First-principles data

Within PET-OMat-S (machine-learned potential), Ge5SiN8 in F-43m is found to have a G_VRH of 171.7 GPa, an isotropic Young's modulus in the Voigt–Reuss–Hill (VRH) scheme of 408.8 GPa, an elastic stiffness coefficient c11 of 377.7 GPa, an elastic stiffness coefficient c12 of 141.4 GPa, an elastic stiffness coefficient c44 of 220.5 GPa and a VRH Poisson's ratio of 0.191.
Within HSE06, SnZnSeTe in P63mc is found to have a theoretical bandgap energy of 1.01 eV.
Pb3CdSnS5 in R3m (uniaxial [0001] strain of +1%) was studied in HSE06, where its theoretical bandgap energy equals 0.72 eV.
Within HSE06, Cs3Li2I5 in Imm2 is found to have a theoretical bandgap energy of 4.67 eV.
Ca2In2S5 in P-3m1 was studied in rVV10, where its elastic stiffness coefficient c13 equals 24.79 GPa, its elastic stiffness coefficient c33 equals 60.29 GPa, its elastic stiffness coefficient c44 equals 11.81 GPa and its VRH Poisson's ratio equals 0.323.
Within r2SCAN, MgSnHg2S4 in Cm is found to have an E_f of -0.57 eV atom⁻¹.
Within vdW-DF-cx, Y2LaNi in P4mm is found to have an E_f of -0.07 eV atom⁻¹.
AgInAt4 in I-4 (-1.6% equibiaxial strain in (001)) was studied in r2SCAN+D4, where its average ε_∞ equals 5.075 and its direction-averaged n(0) equals 2.253.
Within PBEsol, Al5P2As2N in R3m is found to have a lowest zone-centre optic mode frequency (negative when imaginary) of 52.58 cm-1.
ordered InAs0.25Sb0.75 in P-4m2 was studied in PET-OMAD-S (machine-learned potential), where its bulk modulus B equals 43 GPa.
Within LDA, CdHfAs2 in R-3m (remark: doubtful: it includes the strain energy of another functional's geometry) is found to have an E_f of -0.37 eV atom⁻¹.
Within r2SCAN+D3(BJ), ordered ZrTe0.25Se0.75 in I4mm is found to have an average DOS within approximately ±0.4 eV of the Fermi level of 0.536 states/eV per atom, a largest normal-mode wavenumber at the simulation cell's Brillouin-zone center of 232.1 cm-1 and an enthalpy of mixing ΔH_mix from the P4/nmm end members ZrTe and ZrSe of 18.57 meV/atom.
Sc3Te2Se in P-3m1 (uniaxial [0001] strain of -4.5%) was studied in optB88-vdW, where its lowest zone-centre optic mode frequency (negative when imaginary) equals 98.92 cm-1.
BaLaGa2O6 in Fm-3m was studied in HSE06, where its theoretical bandgap energy equals 0.00 eV.
Au2Sn in I4/mmm was studied in LDA, where its mean atomic volume equals 18.9 A^3/atom.
Sr3Ca3Pt3Ag2Au in C2 was studied in HSE06, where its theoretical bandgap energy equals 0.00 eV.
Within r2SCAN, ordered Cs0.25Rb0.75Sr0.5Ca0.5As in Fmm2 is found to have a crystal density of 3.451 g/cc, a mean nearest-neighbour (NN) spacing of 3.200 Å, an a of 10.62 Å, a lattice constant b of 10.62 Å, a length of lattice vector c of 16.12 Å and an average Rb nearest-neighbor distance of 3.511 Å.
ScTiIrGa in P4mm was studied in HSE06 (remark: without LO-TO splitting), where its ω_max(Γ) equals 306 cm-1.
Within BEEF-vdW, Hf4SiC2P in P-6m2 is found to have an average DOS within approximately ±0.2 eV of the Fermi level of 0.323 states/eV per atom.
Within HSEsol, Al4N3As in Pmm2 is found to have a mean atomic volume of 12.4 A^3/atom.
TiMo3Si2C6 in P3m1 (+1.5% uniaxial strain along [0001]) was studied in HISS+SOC, where its theoretical bandgap energy equals 0.00 eV.
CaAuAgGe2 in I-4m2 (on the lattice of CaAuCuGe2) was studied in r2SCAN, where its lowest zone-centre optic mode frequency (negative when imaginary) equals 56.79 cm-1.
TaCuAl in P-62m was studied in MS1, where its mean atomic volume equals 14.6 A^3/atom.
Within vdW-DF3-opt1, Ga4SeTe5 in R-3m (remark: doubtful: it relaxed to a cell whose proportions differ from the given one's by over 8%) is found to have an E_f of -0.19 eV atom⁻¹.
Sn2CGe in R3m was studied in r2SCAN, where its lowest zone-centre optic mode frequency (negative when imaginary) equals 40.91 cm-1.
Cu2SiO4 in I-42d (+0.8% biaxial strain in the (001) plane) was studied in HSE03, where its largest local magnetic moment (spin contribution) equals 0.803 μ_B, its strain energy equals 0.815 meV/atom and its mean in-plane stress (negative in compression) equals 1.487 GPa.
Within PBEsol, ordered K0.25Rb0.75ClF in Amm2 is found to have a mean atomic volume of 23.7 A^3/atom.
LaFeAl4Ge2 in R-3m was studied in r2SCAN, where its average DOS within approximately ±0.2 eV of the Fermi level equals 0.563 states/eV per atom.
Mo3C2 in C2/m was studied in PBEsol, where its mean atomic volume equals 11.4 A^3/atom.
ordered Mg0.2Zn0.8Te in I-4 was studied in PBEsol, where its average ε_∞ equals 8.225 and its direction-averaged n(0) equals 2.868.
YWN3 in Pm (+1.2% equibiaxial strain in (001)) was studied in TASK, where its theoretical bandgap energy equals 1.58 eV.
Within PET-OMat-S (machine-learned potential), BaBiSe3 in C2/m is found to have a mean atomic volume of 36.0 A^3/atom. In the lab, BaBiSe3 (P212121) shows a volume of 30.14 Å³/atom (diffraction).